ordered In0.5Ga0.5N (R-3m) by HSE12s => theoretical direct gap Eg,dir 2.031 eV [measured: In0.5Ga0.5N (alloy, wurtzite, P63mc): band gap = 1.75 eV (film, 295 K, optical absorption)]
CdGaSbS (R3m) by HSE06 => theoretical energy band gap 0.93 eV
Cd3ZnS3Te (P3m1), +3% biaxial strain in the (0001) plane, other dimensions held by r2SCAN (remark: without LO-TO splitting) => highest phonon wavenumber at q = 0 (without LO–TO splitting) 304 cm⁻¹
CaAl2S4 (calcium thioaluminate) (I422) by r2SCAN => orientationally averaged effective hole mass (harmonic average) 1.152 m0